How well do first-principles methods describe MgWO4 (P2/c)?

Volume. Calculations give 12.05 Å³/atom with r2SCAN+rVV10 and 12.17 Å³/atom with DFT (r2SCAN). Measurements give 10.98 Å³/atom (diffraction).

Highest zone-center phonon (calculated without LO-TO splitting). Calculations give 919 cm⁻¹ with DFT (r2SCAN). Measurements give 917 cm⁻¹ (Raman spectroscopy) and 916.8 cm⁻¹ (wolframite, single crystal, Raman scattering).

Formation energy. Calculations give -2.603 eV/atom with DFT (r2SCAN) and -2.631 eV/atom with r2SCAN+rVV10. Measurements give -1518 kJ/mol, or -2.622 eV/atom (formation enthalpy), -345.2 kcal/mol, or -2.495 eV/atom (formation enthalpy, 298 K), -1515.9 kJ/mol, or -2.6185 eV/atom (formation enthalpy, 298.15 K, emf) and -1516 kJ/mol, or -2.619 eV/atom (formation enthalpy, 298 K).